First-principles data

With PBE+D3(BJ), we obtain for Ga₃Al₃N₄As₂ [Amm2] an E_form of -0.3 eV/atom.
With GGA-PBEsol, we obtain for NbMnSi₂ [P2₁] (under uniaxial strain of +1.6% in the [010] direction) a net spin moment of 0.3 Bohr magnetons per atom.
With PET-MAD-S 1.6 (machine-learned potential), we obtain for ordered Hf₀.₅Ti₀.₅Se₂ [Pc] a volume of 22 Å^3/atom.
Calculations on Ge2SSe [P21/m] with LDA yield a hole effective mass (harmonic mean over directions) of 0.469 m₀.
With GGA-PBE, we obtain for Sr2TiSnO6 [P4mm] (+0.75% biaxial strain in the (001) plane) a hole effective mass (harmonic mean over directions) of 1.103 m₀.
Calculations on GaBiO₃ [R3̄c] with GGA-PBE yield a softest optical mode frequency at q = 0 (negative if unstable) of -144.7 1/cm.
Calculations on cubic BAs [F4̄3m] (+3.38% shear, axes [110] and [001]) with GGA-PBEsol yield a hole effective mass (harmonic mean over directions) of 0.243 m₀, an energy relative to the unstrained structure of 7.231 meV/atom and a tangential stress of 5.027 GPa.
Calculations on BaSe₃ [P4̄2₁m] ((001) in-plane biaxial strain of +2.25%) with GGA-PBEsol yield a softest optical mode frequency at q = 0 (negative if unstable) of 52.56 1/cm.
With GGA-PBE, we obtain for Cu₂O [Pn3̄m] (remark: without LO-TO splitting) a highest optical phonon frequency at Γ of 609 1/cm. In experiments on it, the highest zone-centre phonon is 605 cm⁻¹ (cuprite, single crystal, infrared reflectance with Kramers-Kronig transformation).
With PET-OMat-S (machine-learned potential), we obtain for NiSe₂ [Pa3̄] (+3% biaxial strain parallel to (111), zero out-of-plane strain) an energy relative to the unstrained structure of 17.40 meV/atom and a mean in-plane stress σ∥ (positive = tensile) of 4.994 GPa.
With HSEsol, we obtain for ZnCd₄Se₄Te [R3m] (under uniaxial strain of +1% in the [0001] direction) a calculated min. direct gap of 0.562 eV.
Calculations on SnFe₂V [Ama2] with MACE-MPA-0 (machine-learned potential) yield a volume of 14 Å^3/atom. Experimentally, SnFe2V (Fm-3m) has a volume of 13.23 Å³/atom (diffraction).